Computed values

According to DFT-PBEsol, Sc₄SbTe₃ (space group No. 65) has a theoretical bandgap energy of 0.00 eV.
According to r²SCAN+D3(BJ), CdCN₂(110) surface (space group No. 122) (10.3 Å thick) has a theoretical bandgap energy of 2.55 eV.
At the r²SCAN+rVV10+SOC level, a sheet of PtNb2Se6 (space group C2/m) (1 layer) shows a theoretical bandgap energy of 0.00 eV.
At the r²SCAN+rVV10 level, Pd₃Sb₂(010) surface (space group No. 72) (21.7 Å thick) shows a theoretical bandgap energy of 0.00 eV.
At the r²SCAN+rVV10 level, WSnS₂Se₂ (space group No. 8) shows a theoretical bandgap energy of 0.00 eV.
At the r²SCAN+SOC level, the (010) surface of Ta5W (space group Cmmm) (6.9 Å film) shows a theoretical bandgap energy of 0.00 eV.
At the DFT-HSE06 level, a (10-10) film of Hf2Si (about 12 Å thick) shows a theoretical bandgap energy of 0.00 eV.
According to r²SCAN+rVV10, Sc₂GeO₅ (space group No. 15) has a theoretical bandgap energy of 4.90 eV.
According to rVV10, 1T-VS₂ has a theoretical bandgap energy of 0.00 eV.
At the evGW0@PBEsol level, Sr₃Pb₅O₈ (space group No. 8) shows a theoretical bandgap energy of 2.37 eV.
At the HSEsol level, Zr₄WZn₃(110) surface (space group No. 123) (9.5 Å thick) shows a theoretical bandgap energy of 0.00 eV.
According to AM05, BaS (space group No. 216) has a theoretical bandgap energy of 3.00 eV. Measurements on BaS (rock salt, Fm-3m) find a band gap of 3.8 eV.
At the DFT-HSE06 level, BaPbIn₄O₈ (space group No. 10) shows a theoretical bandgap energy of 0.93 eV.
According to HSE12, HfPd6Zn5 (space group Cmmm) has a theoretical bandgap energy of 0.00 eV.
According to optB88-vdW, the (111) surface of vacancy-ordered double perovskite Cs2TeCl6 (space group Fm-3m) (18.1 Å film) has a theoretical bandgap energy of 2.71 eV. In the lab, bulk Cs2TeCl6 (Fm-3m) shows an optical gap of 3.15 eV (powder, 300 K, UV-vis absorption).
At the HSEsol+SOC level, a thin (100)-oriented layer of Sr₄Sb₂N (~10 Å thick, indexed on the ordered crystal's axes, outermost Sb replaced by As) shows a theoretical bandgap energy of 0.00 eV.